First-principles data

compound  symmetry  system  theory  V/N [Å3/atom]  observed
CoCu2Al2  No. 44  -  DFT (PBEsol)  12.3  -
BaSrInSbO6  F-43m  -  DFT (PBEsol)  13.8  -
Ir5Cu2Ni  No. 166  -  DFT (PBEsol)  13.1  -
Sn2Ge5Se7  No. 166  -  r2SCAN meta-GGA  23.5  -
NiZnAs  No. 216  -  r2SCAN meta-GGA  14.8  -
PbIn2SnO6  No. 148  -  DFT (PBEsol)  15.8  -
Ti6CuGa2  No. 189  -  r2SCAN+rVV10  15.9  -
Pt2Ag3  No. 166  -  EAM (force field)  15.6  -
SrLaZn2Si2  No. 51  -  PET-OMat-S (machine-learned potential)  23.3  -
RhAu8  No. 139  -  DFT (PBEsol)  16.6  -
Hf3SSeTe4  No. 156  +1.6% isotropic strain within the (0001) plane  r2SCAN+D3(BJ)  29.0  -
C8H8I4  P21/c  +1% uniaxial strain along [010]  r2SCAN+D3(BJ)  15.4  -
Ba2SrIn2As4  C2/m  +2.4% biaxial strain in the (001) plane  DFT (PBEsol)  30.0  -
15R-ZnS  -  -  MACE-MPA-0 (machine-learned potential)  20.3  volume 19.85 Å³/atom (15-layer polytype, diffraction)
2H-SrNiO3  -  -  vdW-DF  12.8  -
NbCu2CoAl2  No. 51  +2% [010] uniaxial strain  DFT (PBEsol)  13.0  -